Computed values

low-temperature lithium arsenate by TPSS (remark: doubtful: it includes the strain energy of another functional's geometry) -> heat of formation -1.9 eV/atom; vs experimental value: formation enthalpy = -1623.4 kJ/mol, or -2.1032 eV/atom (orthorhombic, 298 K)
As1 Eu1 I1 Sr1 in #160, [1-100]–[0001] shear strain: +4.5% by DFT-r2SCAN -> highest spin magnetic moment among all atomic sites 6.554 μB
KCuH2O2 in Pm by DFT-PBEsol -> heat of formation -0.9 eV/atom
Bi1 Cu1 Ga1 I1 in #186 by PET-OMAD-S (machine-learned potential) -> cell volume per atom 29 A^3/atom
Al8 Ba5 Fe1 in #12 by DFT-PBE -> net magnetic moment μ 0.0 μ_B/atom
B2 LuMg in #221 by PBE+D3(BJ) -> cell volume per atom 25 A^3/atom; vs experimental value: volume = 25.33 Å³/atom (diffraction)
titanium dioxide in #154 by HSE03 -> calculated smallest direct gap 4.739 eV; vs experimental value: TiO2 (anatase, I41/amd): smallest direct gap = 3.5 eV
Fe1 Mn1 Ni2 in #47, -1.5% (010) biaxial strain by MEAM (force field) -> strain-induced change in total energy 3.509 meV atom⁻¹, mean in-plane stress (negative in compression) -3.264 GPa
VMoC2 in P4/mmm, on the lattice of VNbC2 by DFT-PBEsol -> Debye temperature Θ_D from the average sound velocity 771.7 K
Ba1 C1 Ge1 O1 in #156 by SevenNet-0 (machine-learned potential) -> heat of formation -0.6 eV/atom
Cr2 Sb1 Te1 in #187, +1.2% (0001) biaxial strain by DFT-PBEsol -> net magnetic moment μ 1.5 μ_B/atom
B-phase vanadium dioxide, +2% (100) biaxial strain, out-of-plane dimension fixed by DFT-PBE -> mean NN distance 1.830 Å, minimum distance from O to its nearest neighbors 1.692 Å, longest O bond length in the first coordination shell 2.087 Å
barium titanate in #38, -3% (001) biaxial strain by optB88-vdW -> cell volume per atom 13 A^3/atom; vs experimental value: unstrained BaTiO3 (Amm2): volume = 12.85 Å³/atom (diffraction)
Ge1 Si3 in #11, at 4.5 GPa by DFT-PBE -> a 6.332 Å, unit cell dimension b 3.832 Å, length of lattice vector c 6.633 Å, D_calc 3.237 g cm⁻³, mean NN distance 2.341 Å, minimum distance from Ge to its nearest neighbors 2.362 Å
Hf1 S4 Zr1 in #59 by DFT-PBE -> cell volume per atom 21 A^3/atom
Hf1 O9 Sr3 Ti2 in #123 by DFT-PBE -> calculated smallest direct gap 2.117 eV